DFT results

Ga5ZnHf2 [No. 65] was studied in HSE06, where its mean density of states in a window of roughly ±0.2 eV centred on E_F equals 0.326 states/eV per atom.

Sc3Se2O2 [C2/m] was studied in N12, where its mean density of states in a window of roughly ±0.2 eV centred on E_F equals 0.299 states/eV per atom.

NiIrSi4 [No. 166] was studied in OFR2, where its mean density of states in a window of roughly ±0.2 eV centred on E_F equals 0.209 states/eV per atom.

iron monoboride [No. 63] was studied in vdW-DF-C09, where its mean density of states in a window of roughly ±0.2 eV centred on E_F equals 0.739 states/eV per atom, its mean Fermi velocity ⟨v_F⟩ equals 2.972 10⁵ m/s, its degree of spin polarisation around E_F equals -44.62 % and its maximum local spin moment equals 1.528 μ_B. In experiments on FeB (Pnma), the ordered moment is 1.1 μB (for Fe, 4 K, magnetisation).

Within r2SCAN, CuIrRuTa [No. 47] is found to have a mean density of states in a window of roughly ±0.2 eV centred on E_F of 0.877 states/eV per atom, a mean Fermi velocity ⟨v_F⟩ of 2.844 10⁵ m/s, a directionally averaged bare plasma frequency of 4.619 eV and a ρ_0λ averaged over transport directions of 9.377 10⁻¹⁶ Ω m².

Within r2SCAN, Ta3Ti [No. 123] is found to have a mean density of states in a window of roughly ±0.2 eV centred on E_F of 1.587 states/eV per atom and a mean Fermi velocity ⟨v_F⟩ of 4.062 10⁵ m/s.

Ga2ZnZr [No. 123] (at 1.5 GPa) was studied in PBEsol, where its mean density of states in a window of roughly ±0.2 eV centred on E_F equals 0.235 states/eV per atom and its mean Fermi velocity ⟨v_F⟩ equals 9.270 10⁵ m/s.

Within vdW-DF-cx, Sc2IrZn [Fm-3m] is found to have a mean density of states in a window of roughly ±0.2 eV centred on E_F of 0.560 states/eV per atom and a mean Fermi velocity ⟨v_F⟩ of 5.113 10⁵ m/s.